- rhombohedral SrTiO₃ (space group R3m): GGA-PBEsol V/N 11.9 A^3/atom [experiment: SrTiO3 (Pm-3m): volume = 11.91 Å³/atom (diffraction)]
- rhombohedral ordered MgSn₀.₅Si₀.₅O₃ (space group R3): r2SCAN+D3(BJ) V/N 9.8 A^3/atom
- tetragonal ordered Cd₀.₅Zn₀.₅Se (space group P4̄m2): PBEsol+U hole effective mass m_h* harmonically averaged over directions 0.193 m0
- LaB5P (space group P4mm): r2SCAN meta-GGA average DOS within approximately ±0.2 eV of the Fermi level 0.266 states/eV per atom